{"compound": "SnTiO3", "space_group": "P21/m", "method": "r2SCAN meta-GGA", "min. optical phonon freq. at Γ (imag. as negative) [cm-1]": 55.36}
{"compound": "Cs2LiOCl", "space_group": "P4/mmm, No. 123", "method": "DFT (PBEsol)", "K0 [GPa]": 26}
{"compound": "ε-tetramanganese nitride", "method": "HSE03", "calculated Eg [eV]": 0.00}
{"compound": "brookite titanium dioxide", "space_group": "Pbca, No. 61", "system": "-1.6% uniaxial strain along [001]", "method": "DFT (PBEsol)", "min. optical phonon freq. at Γ (imag. as negative) [cm-1]": 120.6, "average electronic part of the relative permittivity": 7.106, "directionally averaged long-wavelength refractive index": 2.666, "experiment": "unstrained TiO2 (brookite, Pbca): refractive index 2.583 (single crystal, lower of two listed indices); unstrained TiO2 (rutile, P42/mnm): electronic permittivity 7.37 (weighted mean over directions)"}
{"compound": "Ag2ZnCl4", "space_group": "I-42m, No. 121", "method": "HSE06 hybrid DFT", "formation energy per atom [eV/atom]": -0.91}
{"compound": "W5Mo3", "space_group": "Im-3m, No. 229", "method": "MACE-MPA-0 (machine-learned potential)", "volume per atom [Å3/atom]": 15.9}
{"compound": "IrAg2Cu3", "space_group": "P2/m, No. 10", "method": "r2SCAN meta-GGA", "min. optical phonon freq. at Γ (imag. as negative) [cm-1]": 57.45}
{"compound": "FeAuF6", "space_group": "R-3, No. 148", "system": "-0.8% biaxial strain in the (10-10) plane", "method": "MACE-MPA-0 (machine-learned potential)", "strain energy [meV atom⁻¹]": -25.17, "average of the two in-plane principal stresses (tension taken as positive) [GPa]": 1.010}
{"compound": "SnSiO4", "space_group": "Cmmm, No. 65", "method": "DFT (PBEsol)", "min. optical phonon freq. at Γ (imag. as negative) [cm-1]": 135.7, "mean phonon thermal conductivity κph at a temperature of 300 K [W/m-K]": 28.30, "average lattice thermal conductivity of the isotopically pure crystal at 300 K [W/m-K]": 29.41}
{"compound": "Sr2Bi2S5", "space_group": "C2/m, No. 12", "method": "r²SCAN+D3(BJ)-ATM", "CBM effective mass [m_e]": 0.41}
{"compound": "Eu2Cu2SiGe", "space_group": "P-6m2, No. 187", "method": "WC", "total magnetic moment per atom [Bohr magnetons per atom]": 2.19}
{"compound": "Mg3BN3 (magnesium boron nitride)", "space_group": "P4/mmm, No. 123", "method": "PET-OMat-S (machine-learned potential)", "GH [GPa]": 54.10, "Young's modulus E in the Hill approximation [GPa]": 139.6, "elastic stiffness coefficient c11 [GPa]": 244.1, "elastic stiffness coefficient c12 [GPa]": 27.57, "elastic stiffness coefficient c13 [GPa]": 56.03, "elastic stiffness coefficient c33 [GPa]": 229.9}
{"compound": "RhGaS", "space_group": "Pmn21, No. 31", "system": "-1% uniaxial strain along [010]", "method": "r2SCAN meta-GGA", "remark": "without LO-TO splitting", "highest Γ-point phonon frequency [cm-1]": 403}
{"compound": "SiP (silicon phosphide)", "space_group": "R-3m, No. 166", "method": "r²SCAN+D3(BJ)", "volume per atom [Å3/atom]": 20.2, "experiment": "SiP (Cmc21): volume 20.64 Å³/atom (293 K, diffraction)"}
{"compound": "Ni3InSn2", "space_group": "P6/mmm, No. 191", "system": "+3% biaxial strain in the (0001) plane", "method": "r2SCAN meta-GGA", "density of states N(E) averaged over approximately EF ± 0.2 eV [states/eV per atom]": 0.355, "strain energy [meV atom⁻¹]": 22.01, "average of the two in-plane principal stresses (tension taken as positive) [GPa]": 6.360}
{"compound": "BaSrHf3S8", "space_group": "Cm, No. 8", "method": "DFT (PBEsol)", "GH [GPa]": 17.77, "Young's modulus E in the Hill approximation [GPa]": 48.03, "frequency of the highest optical mode at Γ in the computed cell [cm-1]": 351.7, "excess enthalpy over a mechanical mixture of C2/m Sr2Hf3S8 and C2/m Ba2Hf3S8 [meV atom⁻¹]": 3.318, "νH": 0.351, "isotropic aggregate VP [km/s]": 3.907}